1. Sr2Ag2AsPb (space group P-6m2): PET-MAD-S 1.6 (machine-learned potential) average volume per atom 27.6 Å^3/atom
2. CaZn2P2 (space group P-3m1), under biaxial strain of -0.75% in the (11-20) plane: DFT (PBEsol) average volume per atom 18.3 Å^3/atom; vs expt.: unstrained CaZn2P2 (P-3m1): volume = 19.31 Å³/atom (diffraction)
3. Cs3YBr6 (space group Fm-3m), at 3 GPa: DFT-LDA average volume per atom 37.3 Å^3/atom
4. W6Mo (space group Fmmm), under biaxial strain of +1% in the (010) plane: DFT (r2SCAN) average volume per atom 15.9 Å^3/atom
5. Sc3NiSi3 (space group C2/m), -3% biaxial strain in the (001) plane: DFT (PBEsol) average volume per atom 15.7 Å^3/atom
6. Nb2Si (space group Fm-3m): DFT-LDA average volume per atom 17.6 Å^3/atom
7. Pd3P (space group Pnma), uniaxially strained by +0.8% along [010]: DFT (PBEsol) average volume per atom 14.3 Å^3/atom; vs expt.: unstrained Pd3P (Pnma): volume = 14.35 Å³/atom (diffraction)
8. Pd6AlBBi (space group P-6), uniaxially strained by -2.4% along [0001]: DFT (r2SCAN) average volume per atom 15.0 Å^3/atom
9. NiAs-type BeTe (space group P63/mmc): DFT (PBEsol) average volume per atom 18.7 Å^3/atom
10. MoPt2Si3 (space group Pmc21), under biaxial strain of +2% in the (001) plane: DFT (PBEsol) average volume per atom 14.9 Å^3/atom; vs expt.: unstrained MoPt2Si3 (Pmc21): volume = 14.57 Å³/atom (293 K, diffraction)
11. ZrTaCSi (space group R3m), at 3 GPa: DFT (PBE) average volume per atom 14.9 Å^3/atom
12. RbGaO2 (space group Fd-3m), under biaxial strain of -2% in the (001) plane: DFT-LDA average volume per atom 17.7 Å^3/atom
13. Co2ZrSi2 (space group I4/mmm): RPBE average volume per atom 13.7 Å^3/atom
14. InGa6AlN8 (space group Pm): DFT (PBEsol) average volume per atom 11.7 Å^3/atom
15. Li2MgSb2O7 (space group I4/mmm), at 6 GPa: DFT (PBE) average volume per atom 11.2 Å^3/atom
16. TiSi3O8 (space group C2): DFT-LDA average volume per atom 15.4 Å^3/atom
17. Mg2CdZn5Se8 (space group R3m), -1% biaxial strain in the (0001) plane: CHGNet 0.3.0 (machine-learned potential) average volume per atom 24.9 Å^3/atom
18. SnPbSeTe (space group R3m): rVV10 average volume per atom 32.1 Å^3/atom
19. ordered Sc0.5Al0.5N (space group P3m1), at 9 GPa: DFT (PBE) average volume per atom 11.9 Å^3/atom
20. K3FeTi7O17 (space group Cm): PBE+U average volume per atom 13.2 Å^3/atom
21. FeNiSi4 (space group R-3m): DFT (PBEsol) average volume per atom 12.7 Å^3/atom
22. vacancy-ordered double perovskite Cs2SnCl6 (space group Fm-3m), +1.6% uniaxial strain along [001]: MACE-MPA-0 (machine-learned potential) average volume per atom 35.0 Å^3/atom; vs expt.: unstrained Cs2SnCl6 (Fm-3m): volume = 30.78 Å³/atom (diffraction)
23. MoGeO4 (space group I-4m2), at 6 GPa: r2SCAN+rVV10 average volume per atom 11.3 Å^3/atom
24. Zr4V4W3Re (space group C2/m), +2% uniaxial strain along [100]: PET-OMat-S (machine-learned potential) average volume per atom 17.6 Å^3/atom